TaNbMo2S8 (Pm, no. 6), -3.6% uniaxial strain along [010] / GFN1-xTB (tight binding) / cell volume per atom 16 Å³/atom
Ag3Zn3Ga2 (P-6m2, no. 187) / DFT-PBE / cell volume per atom 16 Å³/atom
In5Sn (R32, no. 155), -2% biaxial strain in the (0001) plane / DFT-PBEsol / cell volume per atom 26 Å³/atom
TiIr3Al8 (Cmmm) / MACE-MPA-0 (machine-learned potential) / cell volume per atom 18 Å³/atom
Zn4Sb2S (P4/mmm, no. 123) / DFT-PBE / cell volume per atom 24 Å³/atom
VWGe2Si2 (P4/mmm) / SevenNet-0 (machine-learned potential) / cell volume per atom 14 Å³/atom
WPt3 (I4/mmm, no. 139), -0.75% biaxial strain in the (001) plane / DFT-r2SCAN / cell volume per atom 15 Å³/atom
ordered Sc0.75Al0.25N (P4/mmm, no. 123) / PET-OMAD-S+D3(BJ) (machine-learned potential) / cell volume per atom 10 Å³/atom
HfZrSi2O8 (C222, no. 21), -0.5% uniaxial strain along [100] / DFT-PBE / cell volume per atom 12 Å³/atom
cubic perovskite LaAlO3, -1.5% uniaxial strain along [110] / PBE+D4 / cell volume per atom 11 Å³/atom [lab value: unstrained LaAlO3 (Pm-3m): volume 11.11 Å³/atom (diffraction)]
TaTiCN (R3m, no. 160) / AM05 / cell volume per atom 10 Å³/atom
TiCo2Al (P4/mmm, no. 123) / DFT-PBE / cell volume per atom 13 Å³/atom